Simulation summary

Formula  Symmetry  System  Functional  Result  lab value
BiTaSe4  #187  -  PBE+D3(BJ)  lattice constant a 3.556 Å; lattice constant c 13.20 Å; density 8.107 g/cm³; mean distance to the nearest neighbour 2.751 Å; shortest distance from Bi to its first shell of neighbours 2.875 Å; longest distance from Bi to its first shell of neighbours 2.875 Å  -
WMoO6  P21  +1% biaxial strain in the (001) plane  PBEsol  lattice constant a 3.940 Å; lattice constant b 7.677 Å; lattice constant c 7.409 Å; density 5.569 g/cm³; mean distance to the nearest neighbour 1.792 Å; shortest distance from O to its first shell of neighbours 1.732 Å  -
LiAuF6 (lithium hexafluoroaurate)  #148  biaxially strained by -1.6% in the (0001) plane  PBEsol  lattice constant a 4.990 Å; lattice constant c 13.80 Å; density 5.321 g/cm³; mean distance to the nearest neighbour 1.927 Å; shortest distance from F to its first shell of neighbours 1.911 Å; longest distance from F to its first shell of neighbours 2.039 Å  unstrained LiAuF6 (R-3): a = 4.995, c = 13.704 Å
GdCr10Ga3C  Fmm2  -  PBE+U  lattice constant a 11.98 Å; lattice constant b 12.14 Å; lattice constant c 11.32 Å  -
Sr2HfSnO6  #123  -  PBEsol  lattice constant a 4.089 Å; lattice constant c 8.121 Å; density 6.950 g/cm³; mean distance to the nearest neighbour 2.202 Å  -
TiSiC2  #186  -  PBE  lattice constant a 3.237 Å; lattice constant c 10.41 Å; density 3.515 g/cm³; mean distance to the nearest neighbour 1.925 Å  -
SrTaP2Cl  Ima2  +1.2% biaxial strain in the (001) plane  PBEsol  lattice constant a 9.870 Å; lattice constant b 7.023 Å; lattice constant c 6.612 Å; density 5.304 g/cm³; mean distance to the nearest neighbour 2.509 Å; shortest distance from Sr to its first shell of neighbours 2.938 Å  -
ordered CsPbBr0.5Cl2.5  #139  -  r2SCAN  lattice constant a 8.014 Å; lattice constant c 11.62 Å; density 4.173 g/cm³; mean distance to the nearest neighbour 3.083 Å  -
Co2PdPtCu4  #99  under 10 GPa pressure  PBE  lattice constant a 2.644 Å; lattice constant c 13.80 Å; density 11.60 g/cm³; mean distance to the nearest neighbour 2.505 Å; shortest distance from Pd to its first shell of neighbours 2.573 Å; longest distance from Pd to its first shell of neighbours 2.644 Å  -
InNbO2S2  P21  +0.8% biaxial strain in the (001) plane  PBEsol  lattice constant a 5.794 Å; lattice constant b 5.730 Å; lattice constant c 5.788 Å; density 5.280 g/cm³; mean distance to the nearest neighbour 2.169 Å; shortest distance from S to its first shell of neighbours 2.550 Å  -
AgCuVO3  #52  -  PBE+U  lattice constant a 5.399 Å; lattice constant b 6.006 Å; lattice constant c 8.539 Å  -
ordered In0.5Ga0.5AlO3  #8  biaxially strained by -3% in the (100) plane  PBE  lattice constant a 12.86 Å; lattice constant b 3.002 Å; lattice constant c 5.771 Å; density 5.091 g/cm³; mean distance to the nearest neighbour 1.847 Å; shortest distance from O to its first shell of neighbours 1.754 Å  -